PET-MAD-S 1.6 (machine-learned potential) predicts that Hf3Ca3Ge2C2 in P-4m2 has an average volume per atom of 19.5 A^3/atom.
GGA-PBEsol gives Ni2AsBi in P-6m2 (-0.75% biaxial strain in the (0001) plane) a N(E) within ~0.2 eV of EF of 0.585 states/eV per atom, a ⟨vF⟩ of 5.713 10⁵ m/s, a strain-induced change in total energy of 0.626 meV/atom and an average of the two in-plane principal stresses (tension taken as positive) of -0.845 GPa.
optB88-vdW gives Ge4SSeTe2 in P2/m (remark: doubtful) a direction-averaged hole mass mh (harmonic mean) of 0.058 mₑ.
PET-OMat-S (machine-learned potential) predicts that CsRbFe4As4 in Cmmm (-1.2% biaxial strain in the (100) plane) has a strain-induced change in total energy of 1.474 meV/atom and an average of the two in-plane principal stresses (tension taken as positive) of -0.953 GPa.
GGA-PBEsol gives Cd3ZnS4 in Pm (-0.5% biaxial strain in the (001) plane) a calculated Eg (direct) of 1.117 eV.
GGA-PBEsol gives klockmannite CuSe in P63/mmc a N(E) within ~0.4 eV of EF of 0.311 states/eV per atom.
SevenNet-l3i5+D3(BJ) (machine-learned potential) gives a nanosheet of ordered GaTe0.5Se0.5 (+1% uniaxial strain in its plane, at right angles to a shortest lattice vector) a lowest ω_opt(Γ) (< 0 if imaginary) of 35.36 cm⁻¹.
GGA-PBE gives Al3YN4 in Cmmm (+3% biaxial strain in the (001) plane, other dimensions held) an average distance from each atom to its closest neighbor of 2.149 Å, a shortest Al–X distance (X in the first shell) of 2.084 Å and a maximum distance from Al to its first-shell neighbors of 2.213 Å.
WC predicts that wurtzite LiF in P63mc (+2% biaxial strain in the (0001) plane) has an average volume per atom of 10.1 A^3/atom. In experiments on unstrained LiF (Fm-3m), the volume is 8.17 Å³/atom (diffraction).
r²SCAN predicts that IrPtRu3Si5 in P4mm has a N(E) within ~0.2 eV of EF of 0.338 states/eV per atom.
GGA-PBEsol predicts that Sn6In3CuAu2 in P3m1 (+1.6% biaxial strain in the (0001) plane) has a lattice strain Δd/d0 of the (0001) planes of -1.359 %.
LDA (VWN) predicts that FeMnLa in Imma has a N(E) within ~0.2 eV of EF of 1.202 states/eV per atom, an electron spin polarization in an energy window around EF of -28.75 % and a largest atomic spin magnetic moment of 2.402 μ_B.